Simulation summary

Compound & Space group & System & Theory & Result & measured \\
\hline
V2S3Se & P-6m2 & - & PBE+D3(BJ) & magnetic moment per atom 0.26 μ_B/atom & - \\
Sc2In2AlN5 & R3m & - & PET-OMat-S+D3(BJ) (machine-learned potential) & formation enthalpy -1.01 eV per atom & - \\
Ga3As2Sb & P3m1 & - & SevenNet-0 (machine-learned potential) & Hill-averaged shear modulus GH 18.70 GPa; polycrystalline Young's modulus (Hill) 49.50 GPa; C11 75.85 GPa; C12 34.11 GPa; C13 30.78 GPa; C33 78.53 GPa & - \\
antimonselite (antimony selenide) & - & +1% (100) biaxial strain & r²SCAN+D3(BJ) & length of lattice vector a 11.89 Å; lattice constant b 4.026 Å; c lattice constant 11.64 Å; D_calc 5.724 g/cm3; mean nearest-neighbor separation 2.643 Å; shortest Se–X distance (X in the first shell) 2.597 Å & Sb2Se3 (Pnma): a = 11.788, b = 3.979, c = 11.635 Å (300 K, powder XRD, on the paper's own axes); unstrained Sb2Se3 (orthorhombic, Pnma): density = 5.81 g/cm³ (298 K) \\
Na3AsS4 & P-421c & +1.2% biaxial strain in the (100) plane & PBE+D3(BJ) & volume 21.2 Å³/atom & - \\
TlCuMnN2 & P-4m2 & - & DFT (LDA) & magnetic moment per atom 0.37 μ_B/atom & - \\
La4N2Te3 & Pnnm & - & MACE-MPA-0+D3(BJ) (machine-learned potential) & Hill-averaged shear modulus GH 21.90 GPa; polycrystalline Young's modulus (Hill) 57.14 GPa & - \\
TiSi & Cmmm & -4.5% biaxial strain in the (001) plane & DFT-PBEsol & average DOS within approximately ±0.2 eV of the Fermi level 0.481 states/eV per atom; energy relative to the unstrained structure 42.23 meV per atom; average in-plane normal stress (+ tensile, − compressive) -10.81 GPa & - \\
Ti2Y2O3S3 & P-4m2 & - & DFT-PBEsol & formation enthalpy -2.27 eV per atom & - \\
NbTaN2 & P3m1 & external pressure of 5 GPa & DFT-PBEsol & volume 12.6 Å³/atom & - \\
Cu2Se & Pn-3m & - & revPBE & volume 24.5 Å³/atom & Cu2Se (F-43m): volume = 16.60 Å³/atom (diffraction) \\
1T-TiSe2 & P-3m1 & - & PBE+D3(BJ) & lowest optical-branch frequency at the BZ center (negative for an imaginary mode) 140.4 cm⁻¹ & - \\